{"compound": "Mo₃S₅Se₃Ta", "space_group": "P3m1", "system": "(0001) plane strained biaxially by +3%", "method": "HSE06", "calculated band gap [eV]": 0.00}
{"compound": "FeO₆Pb₂Te", "space_group": "Fm3̄m", "method": "WC", "total magnetic moment per atom [μB/atom]": 0.42}
{"compound": "Hg₃Mg₃S₈Zn₂", "space_group": "C2/m", "method": "PBE", "calculated Eg (direct) [eV]": 1.582}
{"compound": "CGe₄Si₄Sn", "space_group": "Cm", "system": "(001) plane strained biaxially by +0.8%", "method": "PBEsol", "average volume per atom [Å^3/atom]": 19.9}
{"compound": "CCr₂NNb₂", "space_group": "P4mm", "system": "(001) plane strained biaxially by -1.5%", "method": "PBEsol", "calculated band gap [eV]": 0.00}
{"compound": "SnGe2SeTe2", "space_group": "Imm2", "method": "MACE-MPA-0 (machine-learned potential)", "remark": "without LO-TO splitting", "highest-frequency Γ mode without LO–TO splitting [cm^-1]": 172}
{"compound": "Ca₅O₆Zn", "space_group": "P6̄m2", "system": "(0001) plane strained biaxially by +1.5%", "method": "r2SCAN", "hole effective mass mh* harmonically averaged over directions [m_e]": 3.319, "E_strained − E_unstrained [meV atom⁻¹]": 3.591, "mean biaxial stress (tension positive) [GPa]": 2.578}
{"compound": "rutile HfO₂", "space_group": "P4₂/mnm", "method": "PBEsol", "remark": "doubtful", "ε(0)": 26.1, "lab value": "HfO2 (phase not stated): static permittivity = 25 (298 K)"}
{"compound": "CdHgSSe", "space_group": "P3m1", "system": "+0.8% uniaxial strain along [0001]", "method": "PBEsol", "mean lateral strain ε_lat [%]": -0.254}
{"compound": "K₁₄Ni₂O₉", "space_group": "P1", "method": "PBE+U", "largest on-site spin moment [μB]": 1.790}
{"compound": "gamma-ClCu", "system": "(110) plane strained biaxially by +1.5%", "method": "CHGNet 0.3.0+D3(BJ) (machine-learned potential)", "E_strained − E_unstrained [meV atom⁻¹]": 2.063, "mean biaxial stress (tension positive) [GPa]": 0.922}
{"compound": "O₈ScTa₂Y", "space_group": "P2", "system": "+1.5% axial strain along [100] at fixed cross-section", "method": "LDA", "uniaxial stress (tension positive) [GPa]": 4.370}
{"compound": "O₈Ti₃Zr", "space_group": "Cmmm", "method": "PBEsol", "calculated Eg (direct) [eV]": 1.232}
{"compound": "S₃SeZn₄", "space_group": "Pm", "method": "PBEsol", "average of the 4 shortest interatomic distances from the Zn site [angstrom]": 2.351}
{"compound": "Bi₂O₂Se", "space_group": "I4/mmm", "system": "uniaxial strain ε = -1.6% along [001]", "method": "PET-OMat-S+D3(BJ) (machine-learned potential)", "average volume per atom [Å^3/atom]": 18.2, "lab value": "unstrained Bi2O2Se (I4/mmm): volume = 18.49 Å³/atom (diffraction)"}
{"compound": "MoN₂Zr", "space_group": "P6̄m2", "method": "PBEsol", "formation energy from the elements [eV/atom]": -1.11}
{"compound": "Sc4InN5", "space_group": "C2/m", "method": "optB88-vdW", "hole effective mass mh* harmonically averaged over directions [m_e]": 0.511}
{"compound": "Ba₂O₉SrTi₃", "space_group": "P4mm", "system": "(100) plane strained biaxially by -1.5%", "method": "PBEsol", "average volume per atom [Å^3/atom]": 12.2}
{"compound": "B4C2Sn", "space_group": "R3m", "method": "rev-vdW-DF2", "mass per unit volume [g/cm³]": 4.678, "average nearest-neighbor distance [angstrom]": 1.760, "a [angstrom]": 2.781, "c-axis lattice parameter [angstrom]": 29.56, "mean distance between the B site and its first-shell neighbors [angstrom]": 1.724}
{"compound": "GeSe₄Ti", "space_group": "P2/m", "method": "LDA", "remark": "doubtful: it includes the strain energy of another functional's geometry", "formation energy from the elements [eV/atom]": -0.57}
{"compound": "bcc Ti", "method": "PBE", "DOS within ~0.2 eV of EF [states/eV per atom]": 2.322, "Fermi-surface average of vF [10⁵ m/s]": 2.957}
{"compound": "TiSnSe4", "space_group": "Imma", "method": "PBEsol", "formation energy from the elements [eV/atom]": -0.69}
{"compound": "Br₂CaH₁₂O₆", "space_group": "P321", "system": "uniaxial strain ε = -1% along [0001]", "method": "MACE-MPA-0 (machine-learned potential)", "average volume per atom [Å^3/atom]": 11.3, "lab value": "unstrained Br2CaH12O6 (P321): volume = 11.04 Å³/atom (diffraction)"}
{"compound": "SrCaHfZrO6", "space_group": "F-43m", "method": "PBEsol", "calculated band gap [eV]": 3.50}